Computed values

When Ag3Co5 (Pmm2) is calculated with AM05, the magnetization M is 1.08 μB per atom.
We ran PET-MAD-S 1.6 (machine-learned potential) on Sc3VC2P2 (P-3m1) and found that its bulk modulus B is 140 GPa.
We ran r²SCAN+D3(BJ) on MoW3Se4Te4 (Pm) and found that its cell length a is 6.104 angstrom, its b is 3.384 angstrom, its c is 13.97 angstrom, its ρ is 8.479 g cm⁻³, its mean distance to the closest neighbouring atom is 2.622 angstrom and its conventional unit-cell parameter β is 90.36 deg.
When ordered Ga0.875Al0.125Se (P3m1) is calculated with rSCAN (remark: doubtful: it includes the strain energy of another functional's geometry), the formation energy from the elements is -0.71 eV per atom.
When MnRbP (P4/nmm) is calculated with rev-vdW-DF2 (remark: doubtful: this method may have relaxed the cell to another structure than the given one), the average DOS within approximately ±0.2 eV of the Fermi level is 0.552 states/eV per atom, the maximum local spin moment is 2.702 μB, the magnetocrystalline anisotropy energy (MAE, easy axis positive) is 0.062 meV per atom, the E_MCA/V (easy axis positive) is 0.353 MJ/m³ and the element-resolved orbital moment for the most magnetic element is 0.006 μB. In experiments on it, the ordered moment is 3.87 μB (powder, for Mn, 12.5 K, neutron diffraction).
We ran SevenNet-0 (machine-learned potential) on Ni7Ta (Fm-3m) and found that its shear modulus (VRH average) is 59.14 GPa, its VRH-averaged elastic modulus E is 162.2 GPa, its elastic modulus C11 is 252.6 GPa, its elastic modulus C12 is 189.5 GPa, its elastic modulus C44 is 89.99 GPa and its Poisson's ratio (Voigt–Reuss–Hill average) is 0.372.
We ran vdW-DF-cx on WCoY2O6 (R-3) (constrained to the Y2CoCrO6 lattice) and found that its magnetization M is 0.17 μB per atom.
When Ru2VTi3Si4 (Amm2) is calculated with PBEsol, the average DOS within approximately ±0.2 eV of the Fermi level is 0.772 states/eV per atom and the maximum local spin moment is 0.001 μB.
When LiYNiSn (F-43m) is calculated with MS0, the volume per atom is 17.1 Å3/atom.
We ran PBEsol on Sr3MoO6 (P21/c) (-2% biaxial strain in the (100) plane) and found that its strain-induced change in total energy is 5.213 meV per atom and its half-trace of the in-plane stress tensor (compression negative) is -2.646 GPa.
We ran HSE06 on CuCo2NbTi (Ama2) (remark: doubtful: it includes the strain energy of another functional's geometry) and found that its ΔE vs. Pmc21 order is -0.796 meV per atom.
When TaMo2Se2Te4 (P3m1) is calculated with r²SCAN+rVV10, the cell length a is 3.506 angstrom, the c is 21.27 angstrom, the ρ is 7.635 g cm⁻³ and the mean distance to the closest neighbouring atom is 2.679 angstrom.
When AgBa2SbO6 (I4/m) (+2.4% strain along the [001] axis, no transverse cell relaxation) is calculated with PBEsol (remark: doubtful: two programs disagree under PBEsol), the harmonic mean of the directional hole effective masses is 3.370 mₑ.
When U2NiAgSn2 (P-6m2) is calculated with PET-OMat-S (machine-learned potential), the formation energy from the elements is -0.08 eV per atom.
We ran BEEF-vdW on PtNb2S6 (P1) (remark: doubtful: it includes the strain energy of another functional's geometry) and found that its formation energy from the elements is -0.77 eV per atom.
When Ir5W (Amm2) (under biaxial strain of +1.2% in the (100) plane) is calculated with r2SCAN, the average DOS within approximately ±0.2 eV of the Fermi level is 0.767 states/eV per atom, the strain-induced change in total energy is 8.516 meV per atom and the half-trace of the in-plane stress tensor (compression negative) is 7.841 GPa.
When Zn2IrGe (P63/mmc) is calculated with r2SCAN, the formation energy from the elements is -0.28 eV per atom.
We ran PBEsol on AlAuNi2 (F-43m) and found that its computed Eg is 0.00 eV.
When Al3InAs2P2 (Pm) (constrained to the GaAl3As2P2 lattice) is calculated with vdW-DF2, the computed Eg is 1.71 eV.
When PdK2F3Cl (Amm2) is calculated with SevenNet-0 (machine-learned potential) (remark: without LO-TO splitting), the ω_max(Γ) is 495 1/cm.
We ran HISS+SOC on Ba3GeAlSn2 (Imm2) and found that its average DOS within approximately ±0.2 eV of the Fermi level is 0.445 states/eV per atom.
When AuAgLa2O4 (P-1) is calculated with r²SCAN-L, the average electron effective mass is 0.65 mₑ.
When FePO4 (C2) is calculated with HSE06, the magnetization M is 0.00 μB per atom.
When Cd5Hg2S7 (I-4m2) is calculated with r2SCAN, the elastic modulus C13 is 54.11 GPa, the elastic modulus C33 is 71.19 GPa, the elastic modulus C44 is 24.67 GPa, the Poisson's ratio (Voigt–Reuss–Hill average) is 0.375, the polycrystalline longitudinal sound velocity is 3.852 km/s and the polycrystalline transverse sound velocity is 1.721 km/s.
We ran rev-vdW-DF2 on PdTa2Si2 (P4/mbm) (constrained to the Hf2PdSi2 lattice) and found that its average DOS within approximately ±0.2 eV of the Fermi level is 0.638 states/eV per atom.
We ran HSEsol on Ga2BaB2O7 (Cmcm) and found that its computed Eg is 5.87 eV.
We ran WC on VNbCu2O6 (R3) (-3% [0001] uniaxial strain) (remark: doubtful) and found that its harmonic mean of the directional hole effective masses is 2.678 mₑ.
When C14H24Ge2 (C2/m) (pressurized to 4 GPa) is calculated with HSE06+BSE, the lowest direct exciton binding energy is 1.705 eV and the refractive index at 589 nm including excitonic effects is 1.885.
When Mo3CrV8 (C2/m) is calculated with PBEsol, the ρ is 7.738 g cm⁻³, the mean distance to the closest neighbouring atom is 2.529 angstrom, the cell length a is 8.640 angstrom, the b is 5.989 angstrom, the c is 6.559 angstrom and the conventional unit-cell parameter β is 109.1 deg.
When ScAgSe2 (P-3m1) (+2.25% biaxial strain in the (10-10) plane, other dimensions held) is calculated with PBEsol, the harmonic mean of the directional hole effective masses is 0.254 mₑ, the strain-induced change in total energy is 9.994 meV per atom and the half-trace of the in-plane stress tensor (compression negative) is 3.446 GPa.
We ran PET-OMat-S (machine-learned potential) on Ni4Pt4Mn (I4/mmm) and found that its formation energy from the elements is -0.13 eV per atom.
When Cu3AsS4 (P-43m) (under biaxial strain of -1% in the (111) plane) is calculated with r2SCAN, the average DOS within approximately ±0.2 eV of the Fermi level is 0.254 states/eV per atom, the strain-induced change in total energy is 1.935 meV per atom and the half-trace of the in-plane stress tensor (compression negative) is -1.568 GPa.